Computed values

Na2SO3 [P-3] by r2SCANh → V/N 12.9 Å^3/atom [measured: volume = 13.10 Å³/atom (diffraction)]
GaN (gallium mononitride) by vdW-DF2 → V/N 12.5 Å^3/atom [measured: volume = 11.52 Å³/atom (diffraction)]
Mn2ZnAs2 [P-3m1] by r2SCAN → V/N 19.5 Å^3/atom [measured: volume = 19.13 Å³/atom (diffraction)]
antifluorite dimagnesium plumbide by PBE → V/N 27.6 Å^3/atom [measured: volume = 26.38 Å³/atom (293 K, diffraction)]
PbCu2O2 [C2/c] by PBEsol → V/N 14.6 Å^3/atom [measured: volume = 15.08 Å³/atom (diffraction)]
monoclinic tungsten(IV) oxide by PBE → V/N 11.3 Å^3/atom [measured: volume = 11.09 Å³/atom (diffraction)]
GdIn3 [Pm-3m, #221] by PBEsol → V/N 24.0 Å^3/atom
Cs2CdSn3Se8 [P212121, #19] by r2SCAN → V/N 35.5 Å^3/atom [measured: volume = 33.44 Å³/atom (293 K, diffraction)]
Na2CdGe2S6 [Cc, #9] by vdW-DF2 → V/N 26.1 Å^3/atom [measured: volume = 23.93 Å³/atom (293 K, diffraction)]
BeAlSiO4(OH) [P21/c] by r2SCAN0 → V/N 8.5 Å^3/atom [measured: volume = 8.67 Å³/atom (diffraction)]
Cs2AgBiBr6 [Fm-3m] by PBE0 → V/N 37.1 Å^3/atom
claudetite (arsenious oxide) by r2SCAN+rVV10 → V/N 15.3 Å^3/atom [measured: volume = 16.34 Å³/atom (298 K, diffraction)]
defect chalcopyrite zinc selenogallate by B3LYP → V/N 25.9 Å^3/atom
Cs2ZnGe3Te8 [P212121, #19] by rVV10 → V/N 37.1 Å^3/atom [measured: volume = 35.86 Å³/atom (293 K, diffraction)]
CuHg(SeO3)2 [P21/c, #14] by r2SCAN+rVV10 → V/N 14.3 Å^3/atom [measured: volume = 14.51 Å³/atom (293 K, diffraction)]
Ba9SrTi10O30 [P4, #75] by RPBE → V/N 14.1 Å^3/atom
Sr2CaWO6 [P21/c] by SCAN → V/N 13.7 Å^3/atom [measured: volume = 13.84 Å³/atom (293 K, diffraction)]
C15 TmPt2 by LDA → V/N 17.4 Å^3/atom [measured: volume = 17.97 Å³/atom (diffraction)]
KB6 [Pm-3m] by vdW-DF3-opt2 → V/N 10.6 Å^3/atom
Pt2Si (diplatinum silicide) [I4/mmm, #139] by rVV10 → V/N 16.3 Å^3/atom [measured: volume = 15.49 Å³/atom (diffraction)]
L21 Ru2MnGe by HSEsol → V/N 13.0 Å^3/atom
tetragonal CsAuBr3 perovskite [I4/mmm, #139] by PBE → V/N 37.1 Å^3/atom
orthorhombic dibarium silicate [Pnma, #62] by LDA → V/N 15.1 Å^3/atom [measured: volume = 15.84 Å³/atom (diffraction)]
avicennite (dithallium trioxide) by r2SCAN+D4 → V/N 14.8 Å^3/atom [measured: volume = 14.61 Å³/atom (diffraction)]